| Compound | Symmetry | System | Functional | Remark | Result | experimental value |
|---|---|---|---|---|---|---|
| Fe<sub>2</sub>Co<sub>3</sub>Ge | No. 164 | (10-10) slab, 3.4 Å film | PBEsol+DMFT | - | calculated energy gap 0.00 eV | - |
| FeCo<sub>4</sub>Pd<sub>2</sub>Pt<sub>3</sub> | No. 25 | - | DFT-r2SCAN | doubtful: it includes the strain energy of another functional's geometry | enthalpy of mixing ΔH<sub>mix</sub> from the Pmmm end members FeCo<sub>4</sub>Pt<sub>5</sub> and FeCo<sub>4</sub>Pd<sub>5</sub> -3.479 meV per atom | - |
| Ni<sub>2</sub>ZnAl<sub>2</sub> | No. 127 | neutral point defect Al<sub>Ni</sub>, 30-atom cell, from the pure elements | DFT-PBEsol | - | E<sub>f</sub> 1.87 eV | - |
| Ti<sub>4</sub>Co<sub>3</sub>NiSi<sub>4</sub> | No. 6 | - | DFT (LDA) | doubtful: it includes the strain energy of another functional's geometry | enthalpy of mixing ΔH<sub>mix</sub> from the Pnma end members TiCoSi and TiNiSi 4.915 meV per atom | - |
| CuCd<sub>2</sub>GaTe<sub>4</sub> | No. 121 | - | DFT-HSE06 | - | calculated maximum bandgap in the neighbourhood of the Fermi energy 1.335 eV; calculated E<sub>LUMO</sub> − E<sub>HOMO</sub> 1.335 eV | - |
| KNaGdTaO<sub>5</sub> | No. 129 | point defect F<sub>O</sub> (4-fold site), 1 in 20 | SevenNet-l3i5 (machine-learned potential) | - | substitution energy E<sub>sub</sub> 0.12 eV | - |
| AgBi<sub>2</sub>F<sub>8</sub> | No. 12 | (110) slab, 3.5 Å film | DFT-PBEsol | - | average nearest-neighbour interatomic distance 2.139 Å; slab thickness d between the centres of the outermost atoms 2.667 Å; shortest interatomic distance d<sub>min</sub> 2.068 Å | - |
| TlCoF6 | R-3 | Zn substituting for Co, 1 in 4 | DFT-HSE06 | - | density of electronic states g(E) within roughly 0.4 eV on either side of the Fermi level 0.140 states/eV per atom; spin polarization ratio near the Fermi energy 83.92 %; total spin moment per cell 11 Bohr magnetons; largest atomic spin magnetic moment 3.183 Bohr magnetons | - |
| CuCdGaS3 | Cm | (010) surface, 7.7 Å film | WC | - | ionization potential 5.31 eV | - |
| Na3Ca2BiO6 | Fddd | neutral Ca vacancy, 24-atom cell | DFT-HSE06 | - | calculated maximum bandgap in the neighbourhood of the Fermi energy 2.622 eV; calculated E<sub>LUMO</sub> − E<sub>HOMO</sub> 0.495 eV; total spin moment per cell 2 Bohr magnetons; largest atomic spin magnetic moment 0.552 Bohr magnetons | - |
| Ta<sub>4</sub>Mo<sub>3</sub>Ir | No. 47 | - | PET-OMat-S (machine-learned potential) | - | VRH shear modulus G 88.99 GPa; polycrystalline Young's modulus (Hill) 237.1 GPa; Hill-averaged Poisson ratio 0.332 | - |
| Nb3Au2 | I4/mmm | Mo substituting for Nb (next to 2 Au and 12 Nb), 1 in 15 | MS2 | doubtful: it includes the strain energy of another functional's geometry | substitution energy E<sub>sub</sub> 0.01 eV | - |
| ordered AlP<sub>0.2</sub>As<sub>0.4</sub>Sb<sub>0.4</sub> | No. 160 | neutral point defect v<sub>Al</sub> (site 4 of 5), 70-atom cell, from the pure elements | PET-OMat-S (machine-learned potential) | - | E<sub>f</sub> 3.36 eV | - |
| Ca<sub>4</sub>CdAg<sub>3</sub> | No. 229 | - | PET-OMat-S (machine-learned potential) | - | compression modulus 34 GPa | - |
| La<sub>8</sub>P<sub>3</sub>NS<sub>3</sub> | No. 166 | point defect Te<sub>S</sub>, 1 in 6 | DFT-r2SCAN | - | a-axis length 8.466 Å; c lattice constant 20.45 Å; average distance from the dopant site to its 6 nearest neighbors 3.139 Å; relative change in mean atomic volume 2.406 % | - |
| Fe<sub>2</sub>NiPt<sub>4</sub>In | No. 69 | - | DFT-PBEsol | - | density of electronic states g(E) within roughly 0.4 eV on either side of the Fermi level 0.739 states/eV per atom; spin polarization ratio near the Fermi energy -37.29 %; largest atomic spin magnetic moment 3.045 Bohr magnetons; enthalpy of mixing ΔH<sub>mix</sub> from the Pmmm end members Fe<sub>3</sub>Pt<sub>4</sub>In and Ni<sub>3</sub>Pt<sub>4</sub>In -32.00 meV per atom | - |
| TiAl<sub>3</sub> | No. 139 | substitutional vanadium on the Ti site (site 1 of 2), 25% V | OFR2 | - | density of electronic states g(E) within roughly 0.4 eV on either side of the Fermi level 0.408 states/eV per atom | - |
| LaNi2In | P63/mmc | (11-20) surface, 11.0 Å film | DFT-HSE06 | doubtful: it includes the strain energy of another functional's geometry | surface energy per unit area 1.19 J/m² | - |
| FeIrMnAl | F-43m | - | DFT-HSE06 | - | magnetization M 2.01 μB per atom | - |
| wurtzite-stannite Cu2ZnGeS4 | Pmn21 | - | DFT-PBEsol | - | energy at which optical absorption first reaches 10 per micrometre 1.926 eV; power reflection coefficient at 589 nm 30.24 %; index of refraction at 589 nm 3.311; extinction coefficient k at 589 nm 0.634; index of refraction at 193 nm 2.320; extinction coefficient k at 193 nm 1.949 | Cu2ZnGeS4 (I-4): refractive index = 2.65 (at 886 nm, variable-angle spectroscopic ellipsometry) |
| Sr2PdO4 | Pbam | N substituting for O (next to 1 Pd), 1 in 16 | DFT-r2SCAN | - | total spin moment per cell 1 Bohr magnetons; largest atomic spin magnetic moment 0.685 Bohr magnetons | - |
| Cu<sub>9</sub>Zn<sub>2</sub>Ge | No. 123 | neutral point defect v<sub>Cu</sub> (site 3 of 4), 48-atom cell | DFT-PBEsol | - | density of electronic states g(E) within roughly 0.4 eV on either side of the Fermi level 0.301 states/eV per atom | - |
| Ba<sub>2</sub>InPbP | - | (010) surface slab, about 10 Å thick (on the ordered crystal's own axes), with Al for the outermost In | DFT-PBEsol | - | ionization potential 3.16 eV | - |
| cubic SrRuO3 | Pm-3m | - | PBEsol+DMFT | - | largest persistent d-electron local moment in the paramagnet 1.062 Bohr magnetons; largest instantaneous d-electron local moment 1.782 Bohr magnetons; quasiparticle mass enhancement factor m*/m<sub>b</sub> 2.280 | - |